Computed values

In experiments on GeSe (Pnma), the electron affinity is 4.27 eV (ionisation energy less the band gap). A sheet of α-GeSe [Pnma] (3 layers) was studied in LDA, where its CBM depth below vacuum equals 3.81 eV. Within r2SCAN, the (100) surface of orthorhombic CdHgSe2 [Pmn2_1, no. 31] (11.0 Å thick layer) is found to have a CBM depth below vacuum of 4.53 eV. Within revPBE, the (11-20) surface of ScInAlN3 [P3m1] (9.4 Å film) is found to have a CBM depth below vacuum of 3.41 eV. The (11-20) surface of trigonal AlBN2 [P3m1, no. 156] (4.3 Å thick layer) was studied in HSE06, where its CBM depth below vacuum equals 2.51 eV. A sheet of rhombohedral PbBrI [R3m, no. 160] (1 monolayer) was studied in rev-vdW-DF2 (remark: doubtful), where its CBM depth below vacuum equals 4.01 eV. Within PBE, the (001) surface of monoclinic HfSe2 [P2_1/c, no. 14] (13.2 Å thick layer) is found to have a CBM depth below vacuum of 4.41 eV. A (11-20) film of BiSb (about 9 Å thick) was studied in HSE06@PBE, where its CBM depth below vacuum equals 4.20 eV. The (0001) surface of hexagonal Sr3AlN3 [P6_3/m, no. 176] (10.7 Å thick layer) was studied in PBEsol, where its CBM depth below vacuum equals 2.81 eV. Within rVV10, a sheet of WSeTe [P-3m1] (1 layer) (remark: doubtful) is found to have a CBM depth below vacuum of 4.08 eV. A sheet of BiSbTe2Se [R3m] (2 layers) was studied in r2SCAN+D3(BJ) (remark: doubtful), where its CBM depth below vacuum equals 5.04 eV. The (0001) surface of ilmenite NiTiO3 [R-3] (9.2 Å film) was studied in PBE, where its CBM depth below vacuum equals 4.83 eV. Experimentally, WO3 (P21/c) has an electron affinity of 6.4 eV. The (100) surface of tetragonal WO3 [P4/ncc] (5.3 Å film) was studied in PBE, where its CBM depth below vacuum equals 5.70 eV. Within LDA, a sheet of monoclinic Sn3S2Se4 [C2/m, no. 12] (1 monolayer) is found to have a CBM depth below vacuum of 5.38 eV. Within HSE06, the (100) surface of tetragonal HfTiO4 [P-42_1m, no. 113] (9.5 Å thick layer) is found to have a CBM depth below vacuum of 4.06 eV. Within optB88-vdW, the (001) surface of monoclinic Al2Si2O7 [C2/c, no. 15] (8.8 Å thick layer) is found to have a CBM depth below vacuum of 2.34 eV. Within PBE, the (001) surface of epsilon-FeSi [P213] (4.5 Å film) (remark: doubtful) is found to have a CBM depth below vacuum of 4.59 eV. Within PBEsol, the (11-20) surface of trigonal HgZnSSe [P3m1, no. 156] (4.1 Å thick layer) is found to have a CBM depth below vacuum of 3.85 eV. A sheet of BiSbTe3 [R3m] (2 layers) was studied in optB86b-vdW (remark: doubtful), where its CBM depth below vacuum equals 4.55 eV. The (11-20) surface of trigonal InAlSbAs [P3m1, no. 156] (19.7 Å thick layer) was studied in vdW-DF-C09, where its CBM depth below vacuum equals 4.36 eV. Within PBE, the (110) surface of orthorhombic HfGeTe4 [Cmc2_1, no. 36] (3.8 Å thick layer) is found to have a CBM depth below vacuum of 3.77 eV. Within r2SCAN+D3(BJ), a sheet of trigonal SiSSe [P3m1, no. 156] (5 layers thick) (remark: doubtful) is found to have a CBM depth below vacuum of 6.13 eV. The (010) surface of monoclinic AuCuIn2O4 [C2/m, no. 12] (6.6 Å thick layer) was studied in PBEsol, where its CBM depth below vacuum equals 4.51 eV. A sheet of trigonal ScGe2SbSe5 [P3m1, no. 156] (1 monolayer) was studied in rev-vdW-DF2 (remark: doubtful), where its CBM depth below vacuum equals 4.34 eV. The (11-20) surface of trigonal InGaAlAs3 [P3m1, no. 156] (10.4 Å thick layer) was studied in SCAN, where its CBM depth below vacuum equals 4.12 eV. A sheet of monoclinic WMoS4 [Pm, no. 6] (1 monolayer) was studied in HSE06@PBE, where its CBM depth below vacuum equals 3.62 eV. A sheet of Ga2SeS was studied in PBE (remark: doubtful), where its CBM depth below vacuum equals 3.89 eV. The (11-20) surface of trigonal GeC5 [P3m1, no. 156] (8.3 Å thick layer) was studied in SCAN, where its CBM depth below vacuum equals 4.42 eV. As measured, CdS (P63mc) has an electron affinity of 4.5 eV. The (10-10) surface of wurtzite CdS [P63mc] (7.3 Å film) was studied in HSE06@PBE, where its CBM depth below vacuum equals 4.16 eV. The (100) surface of tetragonal Li3PS2Se2 [P-42_1m, no. 113] (6.2 Å thick layer) was studied in PBE, where its CBM depth below vacuum equals 3.46 eV. Experimentally, Te (P3121) has an electron affinity of 4.6 eV. The (0001) surface of trigonal Te (11.9 Å thick layer) was studied in PBEsol+D3, where its CBM depth below vacuum equals 5.01 eV. In experiments on GeTe (R3m), the electron affinity is 4.2 eV (2e+20 carriers per cm³, from Al-Al2O3-GeTe junction, tunnelling). The (100) surface of rock-salt GeTe (18.0 Å thick layer) was studied in r2SCAN, where its CBM depth below vacuum equals 3.83 eV. A sheet of monoclinic HfZrS4 [P2/m, no. 10] (2 layers thick) was studied in r2SCAN, where its CBM depth below vacuum equals 5.32 eV.